- K2NiF4-type Cs2CdCl4: DD-RSH-CAM with spin-orbit coupling calculated band gap 6.8 eV [measured: Cs2CdCl4 (Ruddlesden-Popper n=1, I4/mmm): optical gap = 4.91 eV (nanostructure, 11 nm, diffuse reflectance UV-vis)]
- trigonal Ba2La2Rh7 (space group #164), (0001) facet: DFT-PBE surface energy per unit area 0.2 J/m²
- Si: silicon with 1 C, 2 O and 1 H added, and 1 Si removed, structure 75df8a: our DFT code (PBEsol) relative energy (starting structure = 0) 0.54 eV
- cubic LaAg2In (space group #225), (110) facet: DFT-PBE surface energy per unit area 0.8 J/m²
- Al11Ga21In4N36:Hg: HSE06 configuration-coordinate curves (equal parabolas), with PBE+U band edges corrected to HSE06 energy barrier for hole capture 0.393 eV
- 20 nm of Si with 6×10²⁰ cm⁻³ P on 5×10¹⁷ cm⁻³ In, after 0.0029 s at 1250 °C: r2SCAN solubility by mass action in a pair-diffusion simulation active dopant concentration at the surface 33.1 10¹⁹ cm⁻³
- tetragonal Li4ZnBeO4 (space group #121): DFT-r2SCAN net magnetic moment μ 0.0 μB per atom
- rhombohedral Mg3AlP3 (space group #160): DFT-r2SCAN mass per unit volume 2.12 g/cm^3, energy of cohesion 3.42 eV per atom
- rhombohedral MgCdTe2 (space group #160), H interstitial defect: the study of a defect (r2SCAN, against HSE06's band edges) E_form (mid-gap Fermi level, growth conditions favoring the defect) 2.03 eV
- wurtzite BeTe: r2SCAN+rVV10 mass per unit volume 5.06 g/cm^3, energy of cohesion 3.65 eV per atom [measured: BeTe (F-43m): cohesive energy = 3.43 eV per atom (heats of formation); BeTe (zincblende, F-43m): density = 5.09 g/cm³ (calculated (X-ray) density)]
- InP with 1×10¹⁶ cm⁻³ Cd at +0.52% strain: VASP (r2SCAN) (remark: the next with an even envelope) energy difference between the ground state and the next level 24.4 meV
- Y2NiRhI (space group P-6m2): r2SCAN+rVV10 net magnetic moment μ 0.0 μB per atom
- rhombohedral Ba2CuO2Br (space group #166): DFT-r2SCAN bulk elastic modulus 45 GPa
- CsCl-type LiPd (space group #221), (210) facet: r2SCAN+rVV10 WF 3.8 eV
- MoSi2-type FeAl2 (space group #139): DFT-r2SCAN net magnetic moment μ 0.0 μB per atom
- rhombohedral Y6MoO12 (space group #148): DFT-r2SCAN depth of the hole polaron level 1.95 eV, hole self-trapping energy 0.72 eV
- Ag with 0.08% Sn, 40 nm grains and Σ5(310) boundaries: our DFT code (PBE) with saddles Ag grain-boundary diffusion activation energy at the post-anneal solute coverage 0.327 eV, in-grain solute concentration cg 0.075 at%, ΔE_seg -0.175 eV
- H|Si1Ge2Si1|CH3 with 16.5×10¹² holes per cm²: VASP (PBE, rigid bands) Stark shift of Eg 6 meV
- ZnS incorporating 50% ZnSe and 10^17 sodium atoms per cm³, grown at 775 °C with anion share 1 under a hydrogen pressure of 10^−1 bar and subsequently heat-treated at 500 °C: our DFT code (r2SCAN) (remark: hydrogen from H2 or its compound with the anion, whichever gives it the lower chemical potential; in holes, at the solubility limit) log10 of the doping limit in cm⁻³ 17.38
- rhombohedral SbIO6 (space group #148): r2SCAN+rVV10 calculated band gap 1.9 eV
- monoclinic Rb4CuCl5 (space group #12): r2SCAN+rVV10 mass per unit volume 2.82 g/cm^3, energy of cohesion 3.30 eV per atom
- tetragonal RbLu4In5 (space group #123): DFT-PBE volume per atom 28 A^3/atom
- GaAs + 40% GaP (dopants: Be 10^17.9/cm³ and Sb 10^20.5/cm³, growth conditions: 1000 °C and anion share 0.5): HSE (33% exact exchange) defect energies in mass action base-10 logarithm of the hole concentration per cm³ 17.81, thermodynamic supersaturation -0.229 eV
- HfO2: the (−111) surface of monoclinic HfO2 with 1 N and 3 H added, and 2 O removed, structure 984987: our DFT code (PBEsol) relative energy (starting structure = 0) -2.20 eV
- orthorhombic Tl(BF4)F2 (space group #62), (100) facet: r2SCAN+rVV10 IE (semilocal DFT) 10.44 eV, electron affinity Eea calculated with a semilocal XC functional 6.85 eV
- clinopyroxene CaZnGe2O6: a fit to the RPA's screening (on r2SCAN's bands) inverse screening length 1.42 Å⁻¹
- trigonal LaInI (space group #164): vdW-DF-cx calculated band gap 0.0 eV
- tetragonal SnS2 (space group #137): DFT-HSE06 calculated band gap 2.0 eV [measured: SnS2 (hexagonal, P-3m1): band gap = 2.22 eV (300 K)]
- orthorhombic Li2SiO3 (space group #36), (100) facet: DFT-r2SCAN surface energy per unit area 0.7 J/m²
- CsBaP7 (space group P21/m): DFT-HSE06 calculated band gap 2.3 eV
- tetragonal NbO2Br (space group #99): r2SCAN+D4 net magnetic moment μ 0.0 μB per atom
- SrCu4As2 (space group R-3m): DFT-r2SCAN net magnetic moment μ 0.0 μB per atom